Calculated properties

[PBE] lanthanum tantalate in I4_1/amd, no. 141: computed direct band gap = 4.50 eV
[HSE06] chalcopyrite GaAlAs2 in I-42d: computed direct band gap = 2.08 eV
[HSEsol] Cs2MgBr4 in I4/mmm, no. 139: computed direct band gap = 5.19 eV, crystallographic density Dx = 4.04 g/cm³, energy above the lowest-energy combination of other phases = 4 meV per atom
[HSE06] Ag2Fe2TeSe3 in C2, no. 5: computed direct band gap = 1.58 eV, crystallographic density Dx = 5.53 g/cm³
[HSE06] TiWCo2Si2 in I-42d, no. 122: computed direct band gap = 1.55 eV
[HSE06] CuAlSe2 in Pmc21: computed direct band gap = 2.03 eV, crystallographic density Dx = 4.70 g/cm³, energy above the lowest-energy combination of other phases = 12 meV per atom; vs experiment: CuAlSe2 (I-42d): band gap 2.6 eV; CuAlSe2 (chalcopyrite, I-42d): density 4.7 g/cm³
[HSE06] NaCu3HfSe4 in P-43m, no. 215: computed direct band gap = 2.83 eV
[HSE06] ThRhSb in F-43m, no. 216: computed direct band gap = 1.65 eV
[HSE06] RbYbI3 in Pnma, no. 62: computed direct band gap = 3.25 eV
[r2SCAN+rVV10] Cs2HgSnPo4 in I-42m, no. 121: computed direct band gap = 0.99 eV
[HSE06] Sr2PtO3 in Immm: computed direct band gap = 2.51 eV, crystallographic density Dx = 7.62 g/cm³, energy above the lowest-energy combination of other phases = -9 meV per atom
[HSE06] CdMnS2 in R3m, no. 160: computed direct band gap = 2.66 eV, crystallographic density Dx = 4.03 g/cm³
[HSE06] Li4Ba3As4 in Immm: computed direct band gap = 0.67 eV
[r2SCAN] Ra3PbO5 in P4/ncc, no. 130: computed direct band gap = 0.79 eV
[HSE06] RbHSe·H2O in Cmc2_1, no. 36: computed direct band gap = 4.14 eV
[HSE06] Tl3Hf2Br9 in P6_3/m, no. 176: computed direct band gap = 1.38 eV, computed Eg (with SOC) = 1.23 eV
[PBE] TaCl4 in Immm: computed direct band gap = 1.27 eV
[HSE06] PbZrS3 in Pnma, no. 62: computed direct band gap = 2.02 eV
[HSE06] alpha-gallium phosphate in P3_121, no. 152: computed direct band gap = 6.78 eV, crystallographic density Dx = 3.42 g/cm³, energy above the lowest-energy combination of other phases = 7 meV per atom; vs experiment: band gap 7.1 eV, density 3.54 g/cm³ (trigonal (quartz form), X-ray density)
[r2SCAN] Cr5F12 in P-1, no. 2: computed direct band gap = 1.11 eV
[HSEsol] BaMgTeSe in P6_3mc, no. 186: computed direct band gap = 3.14 eV, crystallographic density Dx = 4.32 g/cm³
[HSE06] RbCaIn2P3 in P4_2/mmc, no. 131: computed direct band gap = 1.09 eV
[HSE06] CdI2-type SiS2 in P-3m1: computed direct band gap = 2.85 eV
[HSE06] LiBaInSb2 in I-4m2, no. 119: computed direct band gap = 0.60 eV
[HSE06] calcium magnesium nitride in P-3m1, no. 164: computed direct band gap = 3.26 eV; vs experiment: band gap 3.2 eV (trigonal P-3m1, powder, 300 K, diffuse reflectance)
[HSE06] CrO2(OH) in P1, no. 1: computed direct band gap = 3.07 eV
[HSE06] K2Ag2TiS4 in C222: computed direct band gap = 2.85 eV
[HSE06] LiHgPO4 in P-42_1m, no. 113: computed direct band gap = 4.42 eV
[HSE06] Li2PbGeS4 in I-42m, no. 121: computed direct band gap = 3.10 eV, crystallographic density Dx = 4.21 g/cm³, energy above the lowest-energy combination of other phases = -10 meV per atom; vs experiment: density 4.244 g/cm³ (tetragonal, 173 K, calculated from X-ray cell)
[PBE] NaLa2FeO6 in P2_1/c, no. 14: computed direct band gap = 1.14 eV
[HSE06] CsAs3O6 in P-3m1, no. 164: computed direct band gap = 3.80 eV
[HSE06] sodium pentazolate in Pmn2_1, no. 31: computed direct band gap = 7.26 eV, crystallographic density Dx = 1.76 g/cm³, energy above the lowest-energy combination of other phases = 145 meV per atom